First-principles data

| formula | space group | system | functional | remark | result | experiment |
|---|---|---|---|---|---|---|
| Al3 N1 O6 P1 Sc3 | Cm, No. 8 | - | r2SCAN | - | ΔH_f -2.7 eV per atom | - |
| SiO2 | P21/c | -2.4% biaxial strain in the (001) plane | PBEsol | without LO-TO splitting | highest-frequency Γ mode without LO–TO splitting 1189 1/cm | unstrained SiO2 (P42/mnm): highest zone-centre phonon 966.2 cm⁻¹ (Raman) |
| Cd1 Cs2 O4 Zn2 | C2/m, No. 12 | - | MACE-MPA-0+D3(BJ) (machine-learned potential) | - | V/N 18 Å3/atom | - |
| ordered Cd0.5Hg0.5S0.5Te0.5 | R3m, No. 160 | - | HSE06 | - | V/N 30 Å3/atom | - |